DFT results

orthorhombic plumbous oxide (PbO) [Pnma, orthorhombic] (-3% biaxial strain in (100), no Poisson relaxation) was studied in r²SCAN+rVV10, where its minimum optical phonon frequency ω_min at the Γ point (imaginary modes negative) equals 18.06 cm^-1.

As measured, K4CdAs2 (R-3m) has a volume of 38.42 Å³/atom (diffraction). rhombohedral K4CdAs2 [R-3m, rhombohedral] was studied in LDA, where its atomic volume equals 35.2 Å^3/atom.

Within PBEsol, LaCu4In [F-43m] is found to have an aggregate compressional wave velocity VP of 4.331 km/s, a speed of sound (shear waves, polycrystal) of 2.209 km/s and a θD^el of 291.3 K.

Experimentally, unstrained TmBi2O4Br (P4/mmm) has a = 3.853, c = 9.137 Å (powder X-ray diffraction). TmBi2O4Br [P4/mmm] (+0.75% biaxial strain in the (001) plane) was studied in PBEsol, where its cell length a equals 3.874 Å, its c lattice constant equals 9.046 Å, its crystallographic density Dx equals 8.939 g cm⁻³, its mean NN distance equals 2.399 Å, its d_min(O–first shell) equals 2.234 Å and its longest O bond length in the first coordination shell equals 2.363 Å.

trigonal Cd4HgZnTe6 [P3m1, trigonal] was studied in PBEsol, where its minimum optical phonon frequency ω_min at the Γ point (imaginary modes negative) equals 16.86 cm^-1.

Within SOGGA, orthorhombic IrGaS [Pmn2_1, orthorhombic] is found to have a B0 of 160 GPa.

Within LDA, hexagonal CdTi5 [P-6m2, hexagonal] (external pressure of 10 GPa) is found to have a theoretical E_gap of 0.00 eV.

Within HSE06, Y4AsN3 [Pm-3m] is found to have a formation energy of -1.40 eV/atom.

TiOs2Ge [Fm-3m] was studied in HLE17, where its DOS within ~0.2 eV of EF equals 0.034 states/eV per atom.

cubic ordered Mg0.75Cd0.25S [P-43m, cubic] (ε_[001] = -1.5%, uniaxial) was studied in PET-OMAD-S (machine-learned potential), where its lattice thermal conductivity (κxx + κyy + κzz)/3 at room temperature equals 8.421 W/m·K, its lattice thermal conductivity perpendicular to the c axis at room temperature equals 8.409 W/m·K, its κL along the c axis at room temperature equals 8.447 W/m·K and its lattice thermal conductivity (κxx + κyy + κzz)/3 at room temperature with one isotope per element equals 8.644 W/m·K.

Within MS1, Cd3Hg3Se2TeS3 [Cm] (remark: doubtful: it includes the strain energy of another functional's geometry) is found to have a mixing enthalpy with respect to Cm Cd3Hg3Se2Te4 and Cm Cd3Hg3Se2S4 of 18.01 meV/atom.

rhombohedral NbCr2C2 [R-3m, rhombohedral] (+1.5% [1-100] uniaxial strain, lateral dimensions fixed) was studied in r²SCAN, where its DOS within ~0.2 eV of EF equals 0.931 states/eV per atom, its elastic strain energy equals 3.385 meV/atom and its applied uniaxial stress (σ > 0 for tension) equals 6.559 GPa.